DFT results

With HSE03, we obtain for the lanthanum scandium oxide LaScO3 (P3m1) a calculated min. direct gap of 4.970 eV. Experimentally, LaScO3 (Pnma) has a band gap of 6.0 eV (onset of optical conductivity).
With revPBE, we obtain for the lithium copper antimonide Li2CuSb (F-43m) (under biaxial strain of -1% in the (001) plane) a calculated min. direct gap of 0.744 eV.
Calculations on InAgRb2Cl6 double perovskite (Fm-3m) (in the Cs2AgInCl6 lattice) with rSCAN yield a calculated min. direct gap of 1.417 eV.
Calculations on molybdomenite (PbSeO3) (under biaxial strain of +1.6% in the (001) plane) with rVV10 yield a calculated min. direct gap of 2.674 eV. As measured, unstrained PbSeO3 (P21/m) has a band gap of 3.17 eV.
With PBEsol, we obtain for the cesium rubidium iodide CsRbI8 (Pc) (under biaxial strain of +2% in the (001) plane) a calculated min. direct gap of 1.720 eV.
With PBE, we obtain for the silver titanium fluoride Ag5Ti2F13 (C2/m) (under biaxial strain of +1.5% in the (001) plane) a calculated min. direct gap of 2.081 eV.
Calculations on Ti4CaP6O24 (R-3) with PBE0 yield a calculated min. direct gap of 5.326 eV.
With r2SCANh, we obtain for the strontium cadmium arsenide SrCd2As2 (P-3m1) (uniaxial [1-100] strain of +3%) a calculated min. direct gap of 1.081 eV.
With LDA, we obtain for the barium titanium oxide BaTiO3 (Pm-3m) (in the PbTiO3 lattice) a calculated min. direct gap of 1.848 eV. Experiment gives unstrained BaTiO3 (Pm-3m) a band gap of 3.41 eV (thermal gap from high-temperature equilibrium conductivity (above 600 C), conductivity minimum vs PO2).
With HSEsol, we obtain for ZrHfSc4Si2O14 (Cm) a calculated min. direct gap of 6.678 eV.
With r2SCAN, we obtain for rock-salt KCl (Fm-3m) a calculated min. direct gap of 5.836 eV. Experimentally, it has a band gap of 8.69 eV (ambient conditions).
With LDA, we obtain for the lithium calcium nitride LiCaN (Pnma) (+2% equibiaxial strain in (001), other strain components zero) a calculated min. direct gap of 1.433 eV.
Calculations on the yttrium scandium gallium nitride Y2ScGaN4 (R-3m) (in the Y2ScInN4 lattice) with HSE06+D3(BJ)-ATM yield a calculated min. direct gap of 2.556 eV.
With PBE, we obtain for the scandium zinc gallium oxide ScZnGaO4 (R3m) (in the ScZnAlO4 lattice) a calculated min. direct gap of 2.555 eV.
Calculations on AlInPSb (R3m) (in the InGaPSb lattice) with r2SCAN0 yield a calculated min. direct gap of 1.523 eV.
Calculations on Mo4SSe7 (Cm) (uniaxial [010] strain of +0.8%) with PBE+D3(BJ) yield a calculated min. direct gap of 1.162 eV.
Calculations on Mg2Zn2STe3 (Cm) with PBE0@PBE yield a calculated min. direct gap of 2.662 eV.
With PBE, we obtain for ScInN2 (Cm) a calculated min. direct gap of 1.471 eV.
With r2SCAN, we obtain for the strontium zirconium titanium oxide Sr2ZrTiO6 (I4/m) a calculated min. direct gap of 3.132 eV.
With HSE06@PBE, we obtain for WSi3O8 (C2) (uniaxial [001] strain of +1%) a calculated min. direct gap of 2.807 eV.
With PBE+D3(BJ), we obtain for the gallium sulfide Ga2S3 (P-3m1) (remark: doubtful: the gap is so narrow that the bands may be crossed or inverted) a calculated min. direct gap of 0.693 eV. In experiments on Ga2S3 (monoclinic, Cc), the band gap is 3.05 eV (single crystal, 300 K, thermoreflectance).
Calculations on cubic GaN with GW (G0W0@PBE) yield a calculated min. direct gap of 2.589 eV. Measurements on it find a band gap of 3.27 eV (zinc-blende, approximate value).
With mBJ, we obtain for the scandium indium nitride Sc2InN3 (Immm) (+2.4% equibiaxial strain in (001), other strain components zero) a calculated min. direct gap of 2.641 eV.
With HSE06@PBE, we obtain for 2H-MoTe2 (under biaxial strain of +1.5% in the (0001) plane) a calculated min. direct gap of 1.358 eV. When unstrained MoTe2 (P63/mmc) is measured, the smallest direct gap is 1.06 eV (spectroscopic ellipsometry).